| Formula | Symmetry | Case | Method | Cell volume per atom [Å^3/atom] | expt. |
|---|---|---|---|---|---|
| monoclinic ordered Cd0.25Hg0.5Zn0.25Te0.25S0.75 | #8 | - | HSE06 hybrid DFT | 26.4 | - |
| CuGaAl | F-43m | - | HISS | 15.7 | - |
| rhombohedral Ti3NbCN3 | #160 | - | r2SCAN meta-GGA | 10.0 | - |
| SrPt2Al | R-3m | - | DFT (PBEsol) | 21.5 | - |
| tetragonal yttrium zirconium arsenide YZrAs | #139 | - | HSE12 | 21.9 | - |
| monoclinic BaAs2Bi | #12 | - | MACE-MPA-0 (machine-learned potential) | 31.8 | - |
| rhombohedral copper indium tin antimonide Cu2InSnSb2 | #160 | - | rev-vdW-DF2 | 23.7 | - |
| B82-Zr2Al | P63/mmc | - | HSE06 hybrid DFT | 20.5 | - |
| monoclinic ordered ZnTe0.5Se0.5 | #8 | - | HSE06 hybrid DFT | 30.9 | - |
| Cs2AgRhH6 | P-3m1 | - | PET-OMAD-S (machine-learned potential) | 17.3 | - |
| rhombohedral gallium magnesium germanide GaMg2Ge | #160 | - | DFT (PBEsol) | 21.0 | - |
| orthorhombic strontium copper indium sulfide SrCuInS3 | #63 | - | HSE06 hybrid DFT | 20.9 | - |
| BaLaPd2Sb2 | P-3m1 | - | WC | 27.2 | - |
| In2Al2SbAs3 | P-4m2 | +1.5% uniaxial strain along [001] | MACE-MPA-0 (machine-learned potential) | 27.7 | - |
| orthorhombic perovskite MgTiO3 | Pnma | - | MACE-MPA-0 (machine-learned potential) | 10.1 | MgTiO3 (R-3): volume 10.26 Å³/atom (diffraction) |
| Cu5Si | Cmmm | - | SevenNet-0 (machine-learned potential) | 11.9 | - |
| orthorhombic ordered In0.75Al0.25As0.5P0.5 | #35 | - | PET-OMAD-S (machine-learned potential) | 25.4 | - |
| CdI2-type vanadium diiodide | - | +3% strain applied along the [1-100] axis | MACE-MPA-0+D3(BJ) (machine-learned potential) | 33.0 | - |
| orthorhombic niobium digermanide | #70 | - | DFT (PBEsol) | 16.0 | - |
| cubic Sc-Hf-Ir-Cu compound ScHfIrCu | #216 | - | MACE-MPA-0 (machine-learned potential) | 17.2 | - |
| rhombohedral ordered RhBiSe0.75S0.25 | #146 | -0.8% strain applied along the [11-20] axis | HISS+SOC | 20.3 | - |
| tetragonal Hf-Mo-Pd compound Hf3Mo2Pd | #123 | - | r2SCAN meta-GGA | 18.1 | - |
| tetragonal lithium thiophosphate | #121 | - | DFT-LDA | 18.3 | - |
| CaBi | P63/mmc | -1.6% biaxial strain in the (0001) plane | PET-OMat-S (machine-learned potential) | 34.2 | - |
| tetragonal indium gallium antimonide In2GaSb3 | #119 | - | DFT (PBEsol) | 32.6 | - |
| orthorhombic lanthanum osmium boride LaOs2B2 | #70 | - | r2SCAN+rVV10 | 15.3 | - |
| rhombohedral PdNiGe2Si2 | #166 | - | DFT (PBEsol) | 15.5 | - |
| tetragonal barium gallium oxide Ba2GaO4 | #139 | - | AM05 | 15.3 | - |
| monoclinic cesium hydrosulfide | #11 | - | DFT (PBEsol) | 29.5 | - |
| tetragonal ordered In0.25Ga0.25Al0.5N | #121 | biaxially strained by -1.2% in the (001) plane | mBEEF | 11.6 | - |
| orthorhombic barium copper oxide Ba2CuO3 | #71 | biaxially strained by -0.75% in the (001) plane | DFT (PBEsol) | 16.4 | - |
| rhombohedral ordered MgGa1.5Al0.5O4 | #160 | biaxially strained by -1.5% in the (0001) plane | PET-OMAD-S (machine-learned potential) | 9.9 | - |